Calculated properties

When Ce2FeNiN (P4/mmm) is calculated with MACE-MPA-0 (machine-learned potential), the formation energy is -0.54 eV atom⁻¹.
When C6H5FN2 (P-1) is calculated with HSE06+D3(BJ) (remark: doubtful), the hole effective mass mh* harmonically averaged over directions is 4.032 m_e.
When ordered Cd₀.₂₅Hg₀.₇₅Sn₀.₅Si₀.₅P₂ (C2) is calculated with PBEsol, the formation energy is -0.04 eV atom⁻¹.
When AuGa₂Sb₃As₆ (P3m1) is calculated with r²SCAN+D3(BJ), the formation energy is 0.03 eV atom⁻¹.
When TiSnPtTe₆ (Cm) is calculated with r²SCAN+rVV10, the formation energy is -0.42 eV atom⁻¹.
We ran GFN1-xTB (tight binding) on InAl₅P₂As₄ (P3m1) (under 1.5 GPa pressure) and found that its V/N is 21.8 Å³ per atom.
We ran PBEsol on Ta₄Nb₇ (P-1) (under 6 GPa pressure) and found that its V/N is 17.0 Å³ per atom.
When CaWSe₄ (P2/c) is calculated with r2SCAN, the formation energy is -0.83 eV atom⁻¹.
We ran PET-MAD-S 1.6 (machine-learned potential) on MgSn2Sb2 (R-3m) and found that its frequency of the lowest Γ-point optical mode (negative values denote imaginary frequencies) is 57.44 cm⁻¹.
We ran r2SCAN on Co₂FeNi₆ (C2/m) and found that its mean distance d_avg of the 12 nearest atoms from the Fe site is 2.480 angstrom.
When V3Mo4 (I4/mmm) (+1.5% biaxial strain in the (110) plane, other dimensions held) is calculated with PBEsol, the electronic DOS in a window of about ±0.2 eV centered on the Fermi energy is 0.629 states/eV per atom, the strain energy per atom is 10.50 meV atom⁻¹ and the mean biaxial stress (tension positive) is 7.698 GPa.
We ran PBEsol on ZrRu₂Sn (Fm-3m) and found that its formation energy is -0.61 eV atom⁻¹.
We ran HSE06 on Sr₂MoO₅ (C2) (keeping the Ca₂MoO₅ lattice) and found that its average distance from each atom to its closest neighbor is 1.946 angstrom and its mean distance d_avg of the 6 nearest atoms from the Sr site is 2.422 angstrom.
We ran r2SCAN on Fe₆GaCd (P4/mmm) (keeping the Fe₆GaIn lattice) and found that its average distance from each atom to its closest neighbor is 2.587 angstrom and its mean distance d_avg of the 12 nearest atoms from the Cd site is 2.681 angstrom.
When NiSn₄ (P3₁21) (keeping the IrSn₄ lattice) is calculated with r2SCAN, the computed band-gap energy is 0.00 eV.
We ran r2SCAN on chalcostibite CuSbS₂ (Pnma) (under 4.5 GPa pressure) and found that its V/N is 19.5 Å³ per atom. When CuSbS2 (Pnma) at ambient pressure is measured, the volume is 20.70 Å³/atom (diffraction).
We ran AM05 on Li₂Se (Pn-3m) and found that its average electron effective mass is 0.35 m_e.
When Zr₃TaGa₂ (P-3m1) (keeping the Zr₃TaSn₂ lattice) is calculated with TPSS, the electronic DOS in a window of about ±0.2 eV centered on the Fermi energy is 0.924 states/eV per atom.
When NdSCl (P4/nmm) is calculated with HSE06+SOC, the computed band-gap energy is 1.80 eV.
When LaO₂ (I4₁/amd) is calculated with SevenNet-l3i5 (machine-learned potential), the total-energy difference E − E_C2/m is 419.1 meV atom⁻¹.
We ran LDA on ZnGa₂SnO₆ (R3) ([11-20] axis strained by +3%, remaining dimensions unchanged) (remark: doubtful) and found that its hole effective mass mh* harmonically averaged over directions is 2.015 m_e.
We ran PBEsol+DMFT on NbSnPtSe₆ (R3) (under 1 GPa pressure) and found that its largest screened d-shell local moment in the paramagnetic phase is 0.274 Bohr magnetons, its largest instantaneous d-shell moment m_inst is 1.708 Bohr magnetons and its mass enhancement m*/m is 1.137.
When Sc3Fe2Mn6Ni (R-3m) is calculated with PBEsol, the density ρ is 6.829 g cm⁻³, the average distance from each atom to its closest neighbor is 2.448 angstrom, the a is 4.673 angstrom, the lattice parameter c is 24.49 angstrom and the mean distance d_avg of the 7 nearest atoms from the Mn site is 2.380 angstrom.
When BaAu2 (Cmmm) is calculated with SOGGA, the V/N is 26.6 Å³ per atom. In experiments on BaAu2 (P6/mmm), the volume is 27.44 Å³/atom (diffraction).
We ran r²SCAN0 on TlGaSeTe (P-6m2) and found that its computed min. direct gap is 0.938 eV.
When ScPbIO₆ (P312) (keeping the GaPbIO₆ lattice) is calculated with PBEsol, the C33 is 126.6 GPa, the C44 is 44.28 GPa, the Poisson's ratio (Voigt–Reuss–Hill average) is 0.362, the polycrystalline longitudinal sound velocity is 5.150 km s⁻¹, the polycrystalline shear wave velocity is 2.396 km s⁻¹ and the Debye temperature from elastic wave velocities is 334.5 K.
We ran SCAN+rVV10 on alpha-TeO₂ (P4₁2₁2) and found that its average electron effective mass is 0.94 m_e.
We ran SevenNet-0 (machine-learned potential) on MnRhNiIn (Pmmm) (remark: without LO-TO splitting) and found that its highest optical phonon frequency at Γ is 221 cm⁻¹.
We ran PET-OMat-S (machine-learned potential) on Mg₃InHf₄Co₆ (Pm) and found that its frequency of the lowest Γ-point optical mode (negative values denote imaginary frequencies) is 65.92 cm⁻¹.
When Ag₄HgGe₂S₇ (Cc) is calculated with LDA, the computed band-gap energy is 0.56 eV.
When Zr2HfCu3 (P4/mmm) is calculated with HSE06 (remark: doubtful: the cells may be in different spin or electronic states, so their differences needn't come from the stated change), the formation energy is -0.04 eV atom⁻¹.
We ran r²SCAN+D3(BJ) on Sn₃S₄Te₂ (P3m1) and found that its formation energy is -0.12 eV atom⁻¹.